Calculated properties

| Crystal | Functional | Average lattice thermal conductivity at room temperature [W m-1 K-1] | κ<sub>L</sub> perpendicular to c at room temperature [W m-1 K-1] | Lattice thermal conductivity parallel to c (300 K) [W m-1 K-1] | Average κ<sub>L</sub> at room temperature (isotopically pure) [W m-1 K-1] | experiment |
|---|---|---|---|---|---|---|
| w-BN | PET-OMat-S (machine-learned potential) | 631.1 | 651.6 | 590.2 | 1179 | BN (P63/mmc): thermal conductivity = 4.8 W/(m K) (along c, 295 K, time-domain thermoreflectance); BN (phase not stated): thermal conductivity = 390 W/(m K) (in the basal plane, 300 K, pyrolytic, parallel to layers, 95.6% dense); BN (zincblende, F-43m): thermal conductivity = 7.6 W/(cm K) (298 K) |